{"formula": "Ge9Sn", "sg": "I-4", "case": "+0.8% biaxial strain in the (001) plane", "xc": "GFN1-xTB (tight binding)", "calculated electronic band gap [eV]": 0.00, "expt.": "Ge0.9Sn0.1 (alloy, Fd-3m): smallest direct gap = 0.53 eV (film, 59 nm, 82 K, photovoltage spectroscopy)"}
{"formula": "ZrTiO4", "sg": "P-421m", "case": "+2% uniaxial strain along [001], other dimensions held", "xc": "HSE06", "calculated electronic band gap [eV]": 3.84, "expt.": "unstrained ZrTiO4 (alloy, Pbcn): band gap = 3.65 eV (diffuse reflectance at room temperature)"}
{"formula": "LuSbO₄", "sg": "P2₁/c", "xc": "HSE06", "mean atomic volume [A^3/atom]": 12.2}
{"formula": "Sc₂Cu₂Sn", "sg": "P4/mbm", "xc": "PBEsol", "mean atomic volume [A^3/atom]": 17.4}
{"formula": "Mn4Pd8MgGaBi2", "sg": "C2/m", "xc": "PBEsol", "mean atomic volume [A^3/atom]": 15.9}
{"formula": "HfVCoSi2", "sg": "I-4m2", "xc": "r2SCAN", "remark": "doubtful: it relaxed to a cell whose proportions differ from the given one's by over 8%", "calculated electronic band gap [eV]": 0.00}
{"formula": "CoCu₃Al", "sg": "I4mm", "xc": "EAM (force field)", "minimum optical phonon frequency ω_min at the Γ point (imaginary modes negative) [cm^-1]": 128.1}
{"formula": "RuCoNi₂", "sg": "Imm2", "case": "ε_[001] = +1.5%, uniaxial", "xc": "OFR2", "total magnetic moment per atom [Bohr magnetons per atom]": 0.89}
{"formula": "Ti₃Sn", "sg": "Pm3̄m", "case": "-2.4% biaxial strain parallel to (110)", "xc": "r2SCAN", "theoretical density [g cm⁻³]": 6.273, "average nearest-neighbor distance ⟨d_NN⟩ [Å]": 2.867, "minimum distance from Sn to its nearest neighbors [Å]": 2.867, "distance from Sn to its farthest first-shell neighbor [Å]": 2.987, "ε_zz (z normal to the (110) plane) [%]": 1.670, "expt.": "unstrained Ti3Sn (P63/mmc): density = 6 g/cm³"}
{"formula": "Hg₄SSeTe₂", "sg": "I4̄", "case": "+1.6% biaxial strain parallel to (100)", "xc": "MACE-MPA-0 (machine-learned potential)", "mean atomic volume [A^3/atom]": 33.3}
{"formula": "CS₂", "sg": "Cmce", "xc": "LDA", "remark": "doubtful: it relaxed to a cell whose proportions differ from the given one's by over 8%", "mean atomic volume [A^3/atom]": 21.8}
{"formula": "Sc₂TaC₂", "sg": "C2/c", "xc": "PBEsol", "D(E) averaged from about 0.2 eV below to about 0.2 eV above E_F [states/eV per atom]": 0.421, "G_VRH [GPa]": 112.6, "Young's modulus (Voigt–Reuss–Hill average) [GPa]": 270.3, "isotropic Poisson ratio (VRH)": 0.201, "polycrystalline longitudinal sound velocity [km s⁻¹]": 6.600, "shear sound speed (polycrystalline) [km s⁻¹]": 4.039}
{"formula": "Ba₄Sn₂SO₇", "sg": "C2/m", "xc": "PET-MAD-S 1.6 (machine-learned potential)", "B_0 [GPa]": 88}
{"formula": "CsAlSe₂", "sg": "C2/c", "xc": "r2SCAN", "electron band mass [m_e]": 0.29}
{"formula": "LaAg₇O₁₂", "sg": "Im3̄", "xc": "MS2", "D(E) averaged from about 0.4 eV below to about 0.4 eV above E_F [states/eV per atom]": 0.299}
{"formula": "C8O4Se2", "sg": "Pca21", "xc": "r2SCAN+D3(BJ)", "theoretical density [g cm⁻³]": 2.514, "average nearest-neighbor distance ⟨d_NN⟩ [Å]": 1.345, "lattice parameter a [Å]": 14.30, "lattice parameter b [Å]": 6.144, "unit-cell parameter c [Å]": 9.564, "mean distance between the selenium site and the 2 closest atoms [Å]": 1.868}